Computed values

According to DFT (LDA), a neutral C interstitial in ZrCr6Ge6 (space group P6/mmm) (39-atom cell, from the pure elements) (remark: doubtful: it includes the strain energy of another functional's geometry) has an E_f of 1.99 eV.
At the MEAM (force field) level, the (101) surface of Cr2Fe5 (space group I4/mmm) (8.4 Å film) shows a specific surface energy of 2.48 J/m^2.
According to DFT-PBEsol, Al substituting for Zn (site 4 of 4) in MgZn2O3 (space group Pm) (1 in 16) has a calculated largest energy gap near the Fermi level of 1.399 eV and a calculated E_LUMO − E_HOMO of 0.000 eV. In experiments on MgZn2O3 (alloy, P63mc), the band gap is 3.99 eV (film, optical transmission).
At the r2SCAN+SOC level, AgGaV (space group No. 129) shows a density of states within about 0.4 eV of the Fermi energy of 0.453 states/eV per atom.
According to DFT (r2SCAN), Mn substituting for Cr in YCr2O6 (space group P-31m) (1 in 6) (remark: doubtful) has a substitution energy E_sub of 0.32 eV.
According to PBEsol+D3, a thin (100)-oriented layer of AlBaGaTe4 (about 8 Å thick (on the ordered crystal's own axes), with S for the outermost Te) has a CBM depth below vacuum of 3.23 eV.
At the DFT (LDA) level, a tellurium dopant on an antimony site (TeSb) (site 3 of 4) in AsIn6PSb4 (space group No. 1) (1 in 8) (remark: doubtful: it includes the strain energy of another functional's geometry) shows a substitution energy E_sub of -0.02 eV.
According to PET-MAD-S 1.6 (machine-learned potential), Ag2GaSr2(100) (space group No. 15) (15.0 Å film) has a specific surface energy of 0.62 J/m^2.
At the DFT-PBEsol level, a titanium dopant on a niobium site (TiNb) in C3Hf2Nb (space group No. 164) (1 in 4) shows a substitution energy E_sub of -0.41 eV.
At the SevenNet-0 (machine-learned potential) level, C6Mo2Ti3W (space group No. 12) shows a bulk modulus B of 286 GPa.
At the DFT (r2SCAN) level, trilithium niobate (space group No. 31) shows a conduction-band effective mass of 4.07 m₀.
According to TASK, Cd3Mg2S5(11-20) (space group No. 166) (7.5 Å film) has a CBM depth below vacuum of 3.21 eV.